Formula & Symmetry & Case & Method & Remark & Result & measured \\
\hline
SnSi$_{2}$ (tin silicide) & I4/mmm & (110) surface, 11.8 Å slab & GGA-PBEsol & doubtful: the k-mesh, or the interpolation on it, may be too coarse & density of states within about 0.2 eV of the Fermi energy 0.421 states/eV per atom & - \\
gallium(III) phosphide (110) surface & - & 7.8 Å slab & PBE0@PBE & - & calculated band gap 2.62 eV & GaP (F-43m): band gap 2.3 eV (p-type) \\
ordered WGe$_{0.5}$Si$_{1.5}$ & Amm2 & - & GGA-PBEsol & without LO-TO splitting & maximum zone-center phonon frequency (no LO-TO splitting) 423 cm⁻¹ & - \\
HfSiSe & P4/nmm & Br substituting for Se, under -1% of biaxial strain in the (001) plane, 1 in 16 & MACE-MPA-0 (machine-learned potential) & - & substitution energy 1.08 eV & - \\
Ga$_{2}$AlAs$_{3}$ (gallium aluminum arsenide) & P3m1 & - & GGA-PBEsol & - & unit-cell edge length a 4.024 Å; c 9.846 Å; volumetric mass density 4.706 g/cm3; nearest-neighbor distance averaged over all atoms 2.461 Å; closest atom–atom distance 2.459 Å & - \\
Ta2O5 & Cmmm & - & PBE0@PBE & - & calculated E$_{g}$ (direct) 5.168 eV & Ta2O5 (Amm2): band gap 4.0 eV (powder, diffuse reflectance) \\
AgThPO (100) surface & P4/nmm & 5.9 Å slab & GGA-PBEsol & - & workfunction 3.61 eV & - \\
TaNbVN$_{3}$ (tantalum niobium vanadium nitride) & Amm2 & neutral antisite vanadium on the Ta sublattice, 30-site supercell & GGA-PBE & - & density of states within about 0.4 eV of the Fermi energy 0.169 states/eV per atom & - \\
Sn$_{4}$VTaS$_{2}$Se$_{10}$ & - & two-dimensional (2D) nanosheet & GGA-PBEsol & doubtful: it includes the strain energy of another functional's geometry & ΔH$_{f}$ -0.44 eV/atom & - \\
ordered Cd$_{0.5}$Zn$_{0.5}$O (11$\bar{2}$0) surface & P3m1 & 10.1 Å slab & LDA & - & calculated band gap 0.75 eV & - \\
ordered Mg$_{0.25}$Cd$_{0.25}$Zn$_{0.5}$O & I$\bar{4}$2m & - & SevenNet-0 (machine-learned potential) & - & transverse elastic wave velocity in the polycrystal 2.609 km s⁻¹; Θ$_{D}$ (elastic) 368.0 K & - \\
ordered Cd$_{0.5}$Hg$_{0.5}$Se (100) surface & Pmn2$_{1}$ & 11.0 Å slab & r²SCAN & - & surface energy 0.23 J/m2 & - \\